Simulation summary

* ordered W$_{0.5}$Mo$_{0.5}$C in P$\bar{6}$m2: DFT (PBEsol) cell parameter a 2.895 Å, cell length c 5.633 Å, ρ 12.34 g/cm^3, mean distance to the closest neighbouring atom 2.185 Å
* VMo2B6 in R-3m: DFT (PBEsol) ρ 6.802 g/cm^3, mean distance to the closest neighbouring atom 1.939 Å, cell parameter a 5.244 Å, cell length c 9.461 Å, mean V–neighbor distance (12 nearest neighbors) 2.352 Å, mean Mo–neighbor distance (12 nearest neighbors) 2.355 Å
* alpha-calcium metal, +1% biaxial strain in the (111) plane: AM05 (remark: doubtful) directionally averaged bare plasma frequency 4.032 eV, intraband plasma energy for polarisation parallel to the basal plane 4.034 eV
* palladium in Fm$\bar{3}$m, at 8 GPa: DFT (PBE) elastic stiffness coefficient c$_{44}$ 79.33 GPa, ν$_{VRH}$ 0.384, polycrystalline longitudinal sound velocity 4.865 km s⁻¹, polycrystalline transverse sound velocity 2.112 km s⁻¹, Θ$_{D}$ (elastic) 289.6 K; vs experiment: Pd (Fm-3m) at ambient pressure: C44 71.37 GPa (single crystal, 293 K, ultrasonic), Poisson's ratio 0.393 (polycrystal, static optical interferometry), Debye temperature 275 K (from elastic constants, elastic constants extrapolated to 0 K); Pd (fcc, Fm-3m) at ambient pressure: longitudinal speed of sound 4540 m/s (293 K), transverse speed of sound 1900 m/s